Computed values

* Sn₂GePb₅ (space group Pmm2), (001) plane strained biaxially by +1%: DFT-PBEsol mean atomic volume 37.0 Å^3/atom
* ordered NaIn₀.₅Al₀.₅ (space group F4̄3m): DFT-PBEsol mass density 3.482 g/cm³, mean NN distance 3.075 Å, cell length a 7.102 Å, average distance from the Al site to its 8 nearest neighbors 3.075 Å
* PtPdSe₂S₂ (space group P2₁/c), (001) plane strained biaxially by +0.8%: DFT-PBEsol (remark: doubtful: the k-points may have missed a band edge, or a crossing of bands) CBM effective mass 0.68 m₀
* rock-salt RbCl (space group Fm-3m): DFT (r2SCAN) formation enthalpy -2.21 eV per atom [expt.: formation enthalpy = -430.5 kJ/mol (298 K)]
* InAlS₃ (space group Cm): PBE+D3(BJ) formation enthalpy -0.87 eV per atom
* SnSrTi₂O₆ (space group P4mm): SevenNet-l3i5 (machine-learned potential) (remark: doubtful: it relaxed to a cell whose proportions differ from the given one's by over 8%) lowest zone-center optical phonon frequency (negative if imaginary) -77.46 cm⁻¹
* InSc2N3 (space group P-3m1): MACE-MPA-0 (machine-learned potential) lowest zone-center optical phonon frequency (negative if imaginary) 100.4 cm⁻¹
* PbSi5N8 (space group Pm): DFT (LDA) mean atomic volume 11.2 Å^3/atom
* LuScSi2O7 (space group C2): DFT-PBEsol mean atomic volume 11.9 Å^3/atom
* MnBiTe₃ (space group C2/m): r2SCAN+rVV10 (remark: doubtful) density of states within about 0.2 eV of the Fermi energy 0.187 states/eV per atom
* β-nickel monoaluminide: DFT-PBE elastic modulus C44 117.7 GPa, ν_H 0.301, polycrystalline longitudinal elastic wave velocity v_l 6.604 km/s, transverse sound velocity v_t of the polycrystalline aggregate 3.523 km/s, Debye temperature from elastic constants 510.2 K [expt.: C44 = 116.8 GPa (single crystal), Poisson's ratio = 0.307]
* BaNi₂GeAs (space group C2/m), +2% [010] uniaxial strain: DFT-PBEsol mean atomic volume 19.7 Å^3/atom
* ordered Zn₀.₅Hg₀.₅S₀.₅Te₀.₂₅Se₀.₂₅ (space group Pm), (001) plane strained biaxially by -1%: PET-OMat-S (machine-learned potential) mean atomic volume 26.4 Å^3/atom
* hcp Ru (space group P63/mmc), -0.8% biaxial strain in the (10-10) plane: PET-OMat-S (machine-learned potential) (remark: without LO-TO splitting) maximum zone-center phonon frequency (no LO-TO splitting) 260 cm⁻¹
* Au₂PdIn (space group P4/mmm): DFT (LDA) density of states within about 0.2 eV of the Fermi energy 0.404 states/eV per atom, avg. Fermi velocity v_F 7.352 10⁵ m/s
* GeBiSbS4 (space group R3m), +1% biaxial strain in the (0001) plane: DFT (LDA) mean atomic volume 22.3 Å^3/atom